DFT results

Experiment gives MoP (P-6m2) a volume of 14.35 Å³/atom (diffraction). When molybdenum phosphide [Pnma, No. 62] is calculated with optPBE-vdW, the volume is 14.9 Å³/atom.
We ran DFT-PBEsol on a Cs2WO2F4(010) slab [C2/m, No. 12] (slab thickness = 9.2 Å) and found that its surface energy is 0.19 J/m2.